Computed values

Within PET-MAD-S 1.6+D3(BJ) (machine-learned potential), Li4HF3 in Pm-3m, no. 221 (uniaxial [111] strain of +1.5%, laterally clamped) is found to have an E(ε) − E(0) of 0.823 meV per atom and a uniaxial stress (tension positive) of 2.227 GPa.
Within r2SCAN meta-GGA, Cs2KGaF6 in Fm-3m is found to have an a-axis lattice constant of 8.978 angstrom, a mass per unit volume of 4.485 g/cm³ and an average nearest-neighbor distance of 2.235 angstrom.
InPO in C2/m, no. 12 was studied in r²SCAN+D3(BJ), where its average electron effective mass equals 0.25 m₀.
Within HSE06+D3, silicon diselenide in Ibam, no. 72 (ε_[100] = -0.75%, uniaxial) is found to have a theoretical E_gap of 2.93 eV. In the lab, unstrained SiSe2 (phase not stated) shows a band gap of 2.4 eV.
Pb3PdBa in I4mm, no. 107 was studied in HSE06 hybrid DFT, where its elastic stiffness constant C44 equals 15.84 GPa, its Hill-averaged Poisson ratio equals 0.367, its longitudinal wave velocity of the polycrystalline aggregate equals 2.672 km s⁻¹, its speed of sound (shear waves, polycrystal) equals 1.226 km s⁻¹ and its Debye temperature Θ_D from the average sound velocity equals 132.4 K.
Within HSE06 hybrid DFT, NiAs-type magnesium telluride (+4.5% biaxial strain parallel to (0001)) is found to have a volume per atom of 27.7 Å^3/atom. As measured, unstrained MgTe (P63mc) has a volume of 32.42 Å³/atom (diffraction).
Within TASK, Zn5HgS5Se in P3m1, no. 156 is found to have a threshold energy for strong absorption (10 per micrometer) of 3.907 eV, a spectral reflectance at 589 nm of 17.08 %, an index of refraction at 589 nm of 2.409, an extinction coefficient κ (λ = 589 nm) of 0.004, an index of refraction at 193 nm of 2.747 and an extinction coefficient κ (λ = 193 nm) of 1.121.
Within GGA-PBEsol, InScN2 in Pmc21 (on the lattice of InGaN2) is found to have a speed of sound (shear waves, polycrystal) of 2.290 km s⁻¹ and a Debye temperature Θ_D from the average sound velocity of 327.2 K.
Within r²SCAN+D3(BJ), CBrAs in R3m is found to have a volume per atom of 29.8 Å^3/atom.
Within HSE06 hybrid DFT, IrRuNb2O8 in Imm2, no. 44 (+0.5% biaxial strain parallel to (001)) is found to have a theoretical E_gap of 1.39 eV.
AlTa2HfC4 in P1, no. 1 was studied in optB88-vdW (remark: doubtful: it includes the strain energy of another functional's geometry), where its total energy with respect to the C2/m-ordered phase equals -4.428 meV per atom.
Mg2SnHg2S5 in R3m was studied in GGA-PBEsol, where its near-Fermi-level density of states (DOS, window half-width ≈ 0.2 eV) equals 0.146 states/eV per atom.
VMo2TiTe8 in Pmm2, no. 25 was studied in r²SCAN+rVV10, where its net magnetization equals 0.07 Bohr magnetons per atom.
SnAu2Sb2 in R-3m, no. 166 (+1.5% biaxial strain parallel to (0001)) was studied in GGA-PBEsol, where its near-Fermi-level density of states (DOS, window half-width ≈ 0.2 eV) equals 0.504 states/eV per atom, its E(ε) − E(0) equals 1.968 meV per atom and its average in-plane stress (tensile positive) equals 0.937 GPa.
Within r2SCAN meta-GGA, AgInTe2 in I-42d is found to have a mass per unit volume of 5.818 g/cm³, an average nearest-neighbor distance of 2.803 angstrom, an a-axis lattice constant of 6.519 angstrom, a length of lattice vector c of 12.84 angstrom and an average nearest-neighbor distance at the 4-coordinate Ag site of 2.797 angstrom. Experimentally, AgInTe2 (I-42d) has a density of 6.05 g/cm³ (chalcopyrite, 298 K) and a = 6.46 Å.
PtMoGe in Pnma, no. 62 was studied in r2SCAN meta-GGA, where its mass per unit volume equals 13.23 g/cm³, its average nearest-neighbor distance equals 2.471 angstrom, its a-axis lattice constant equals 5.976 angstrom, its lattice constant b equals 4.095 angstrom, its length of lattice vector c equals 7.459 angstrom and its average nearest-neighbor distance at the 15-coordinate Mo site equals 2.968 angstrom.
Nb6PdGa in Pm-3 was studied in PBEsol+DMFT, where its largest persistent d-electron local moment in the paramagnet equals 0.200 μB, its highest instantaneous on-site magnetic moment of the d electrons equals 1.748 μB and its mass enhancement factor equals 1.160.
Hf2Sn in I4/mmm (+1.5% biaxial strain in the (001) plane) was studied in WC (remark: doubtful: the average over energy may be far from the value at the Fermi level itself, and can even change the other way), where its near-Fermi-level density of states (DOS, window half-width ≈ 0.2 eV) equals 0.517 states/eV per atom.
Within r²SCAN+D3(BJ), C5H8Te3 in C2/c, no. 15 (at a pressure of 2 GPa) is found to have a volume per atom of 13.0 Å^3/atom.
cubic double perovskite TaBiBa2O6 (at a pressure of 2.5 GPa) was studied in HSE06 hybrid DFT, where its volume per atom equals 15.6 Å^3/atom.
Within optB86b-vdW, CuMnAl4 in P4/mmm, no. 123 is found to have a near-Fermi-level density of states (DOS, window half-width ≈ 0.2 eV) of 0.265 states/eV per atom.
Within GGA-PBEsol, TaLuSe4 in P2/c, no. 13 (at a pressure of 2 GPa) is found to have a volume per atom of 23.0 Å^3/atom.
Nb2SSeTe2 in P3m1, no. 156 was studied in rVV10, where its volume per atom equals 25.0 Å^3/atom.
Within CAM-B3LYP, In7Te10 in R32 (at 1.5 GPa) is found to have a theoretical smallest direct gap of 4.366 eV.